DFT (PBEsol) run on Zr2TiPt3GeSi2 (Imm2), [010]–[001] shear strain: +2.25% finished: static k value = 21.6
DFT (PBEsol) run on SrCo2Sn2 (I4/mmm) finished: min. optical phonon freq. at Γ (imag. as negative) = 82.34 cm⁻¹
mBEEF run on Sr5N2S2 (C2/m) finished: formation energy per atom = -1.36 eV/atom
DFT (PBEsol) run on KNaZnTe2 (I-4m2) finished: mean atomic volume = 30.4 Å^3/atom
GW (G0W0@HSE06) run on BP (P-6m2), -1% uniaxial strain parallel to [1-100] finished: computed VBM–CBM gap = 1.25 eV [experiment: unstrained BP (zinc blende, F-43m): band gap 2.0 eV]
HSEsol run on Dy2ScInO (P4/mmm) finished: degree of spin polarisation around E_F = -12.06 %, highest spin moment of any atom = 5.064 μB
HSE06 hybrid DFT run on LuNbO4 (C2/m) finished: computed VBM–CBM gap = 4.90 eV
DFT (PBEsol) run on In2GaAlAs3P (Cm), +1% (001) biaxial strain finished: mean atomic volume = 24.9 Å^3/atom
HSE06 hybrid DFT run on Cd4HgS4Te (Imm2), +2% (001) biaxial strain finished: distance from S to its farthest first-shell neighbor = 2.589 angstrom, strain along the (001) plane normal = -2.957 %
HSE06 hybrid DFT run on BaMgPd2Zn2 (P-3m1), +1% (11-20) biaxial strain finished: DOS near E_F (about ±0.2 eV) = 0.341 states/eV per atom, elastic strain energy = 0.956 meV/atom, mean in-plane stress σ_∥ (positive = tensile) = 0.757 GPa
Stillinger-Weber (force field) run on Hg3STeSe (Cc) finished: mean atomic volume = 28.8 Å^3/atom
Stillinger-Weber (force field) run on Cd2Zn3Se3Te2 (R3m), -0.5% (11-20) biaxial strain finished: mean atomic volume = 26.6 Å^3/atom
r2SCAN+D3(BJ) run on rhombohedral InSe, under biaxial strain of -3% in the (0001) plane, other dimensions fixed finished: elastic strain energy = 16.96 meV/atom, mean in-plane stress σ_∥ (positive = tensile) = -3.229 GPa
DFT (PBEsol) run on TaIrSi (F-43m) finished: electron effective mass = 0.25 mₑ
rev-vdW-DF2 run on 2H-MoTe2 (P6_3/mmc) finished: computed minimum direct band gap = 0.999 eV [experiment: smallest direct gap 1.03 eV (room-temperature photoluminescence)]
HSE06 hybrid DFT run on Ge3Si (R3m), -1% (0001) biaxial strain finished: computed VBM–CBM gap = 0.94 eV
HSE06 hybrid DFT run on zinc-blende InN, under biaxial strain of -4.5% in the (110) plane, other dimensions fixed finished: computed minimum direct band gap = 0.770 eV, elastic strain energy = 75.44 meV/atom, mean in-plane stress σ_∥ (positive = tensile) = -18.65 GPa [experiment: unstrained InN (zincblende, F-43m): band gap 0.61 eV (direct)]
HSE06 hybrid DFT run on RuRh7 (Fm-3m) finished: formation energy per atom = 0.02 eV/atom
SevenNet-0 (machine-learned potential) run on In4AlSb5 (I-4) finished: mean atomic volume = 35.3 Å^3/atom
r2SCAN meta-GGA run on In4BiSb3 (I4mm) finished: mean atomic volume = 30.5 Å^3/atom
r2SCAN meta-GGA run on CaCuGe (P-6m2), using the SrCuGe cell parameters (remark: doubtful: two programs disagree under PBEsol) finished: bulk resistivity × MFP, c direction = 28.55 10⁻¹⁶ Ω m²
DFT (PBEsol) run on Au2HgSnSeTe3 (Cm) (remark: without LO-TO splitting) finished: highest-frequency Γ mode without LO–TO splitting = 188 cm⁻¹
PET-MAD-S 1.6 (machine-learned potential) run on Sr2PdZnN (P4/mmm) finished: bulk modulus B_0 = 62 GPa
DFT (PBEsol) run on Fr2Cs6Te3Se (Fmm2) finished: Θ_D (elastic) = 89.52 K